formula & space group & case & functional & remark & result & measured \\
\hline
gallium phosphide (GaP) & R3̄m & +2.4% biaxial strain in the (0001) plane & DFT-r2SCAN & - & energy relative to the unstrained structure 12.62 meV per atom; average in-plane stress (tensile positive) 4.126 GPa & - \\
tungsten trisulfide (WS₃) & Pm3̄m & +1.5% biaxial strain in the (001) plane & DFT-HSE06 & - & calculated Eg 0.00 eV & - \\
Ta₃Nb₃C₂N & P3 & - & DFT-PBE & - & average DOS within approximately ±0.2 eV of the Fermi level 0.338 states/eV per atom & - \\
PtIr₃Si₄ & P4mm & - & DFT-r2SCAN & - & average DOS within approximately ±0.2 eV of the Fermi level 0.512 states/eV per atom & - \\
B₂NP & Cmm2 & at 4 GPa & GFN1-xTB (tight binding) & - & mean atomic volume 11.3 Å³/atom & - \\
TaO2 & - & sheet & DFT-PBEsol & - & average distance from each atom to its closest neighbor 2.067 angstrom; vertical height h between the lowest and highest atoms 2.349 angstrom; lattice parameter a 2.946 angstrom; mean distance d_avg of the 6 nearest atoms from the Ta site 2.067 angstrom & - \\
MoNiSi & F4̄3m & - & DFT (LDA) & - & average DOS within approximately ±0.2 eV of the Fermi level 1.410 states/eV per atom; average electron speed at the Fermi level 1.912 10⁵ m/s; spin polarisation of the electronic states near the Fermi level 11.64 %; largest local spin magnetic moment μ_spin 0.556 Bohr magnetons & - \\
zinc indium selenide (ZnIn₂Se₄) & Fd3̄m & - & PBE+D4 & - & mean atomic volume 25.1 Å³/atom & ZnIn2Se4 (I-4): volume 26.60 Å³/atom (diffraction) \\
wurtzite indium phosphide & P6₃mc & -2% biaxial strain in the (0001) plane & Vashishta (force field) & - & mean atomic volume 25.2 Å³/atom & unstrained InP (F-43m): volume 25.41 Å³/atom (diffraction) \\
TaNb₃As₂P₂ & Cm & - & DFT-PBE & - & lowest ω_opt(Γ) (< 0 if imaginary) 126.0 cm^-1 & - \\
ordered Sn₀.₅Ge₀.₅Te & - & two-dimensional crystal & MACE-MPA-0 (machine-learned potential) & doubtful: it includes the strain energy of another functional's geometry & enthalpy of formation -0.15 eV per atom & - \\
hexagonal cesium magnesium chloride & P6₃/mmc & -1.5% biaxial strain in the (0001) plane & PET-OMAD-S (machine-learned potential) & - & mean atomic volume 26.9 Å³/atom & - \\
LaNdH6 & R-3m & - & PET-OMat-S (machine-learned potential) & - & mean atomic volume 10.4 Å³/atom & - \\
Sc₂TaSbN₄ & P6̄m2 & - & PW91 & - & average DOS within approximately ±0.2 eV of the Fermi level 0.220 states/eV per atom & - \\
ScBi2AlO6 & R3 & - & PW91 & - & electron effective mass 0.55 m_e & - \\
Sr2ScS3F & I4mm & at 1.5 GPa & revPBE & doubtful & harmonic mean of the directional hole effective masses 0.600 m_e & - \\